Calculated properties

X2-Y$_2$SiO$_5$ (C2/c), -1% biaxial strain in the (001) plane
functional: PBEsol
average volume per atom: 13.0 Å^3/atom
lab value: unstrained Y2SiO5 (C2/c): volume 13.32 Å³/atom (diffraction)

Ta6Pt7 (R-3m)
functional: EAM (force field)
average volume per atom: 17.1 Å^3/atom

monoclinic C$_{24}$H$_{16}$ (P2$_1$), at 2 GPa
functional: rVV10
average volume per atom: 8.2 Å^3/atom
lab value: C24H16 (P21) at ambient pressure: volume 9.31 Å³/atom (293 K, diffraction)

In4Te2SeS (R3m), +2.25% biaxial strain in the (0001) plane
functional: LDA
average volume per atom: 30.8 Å^3/atom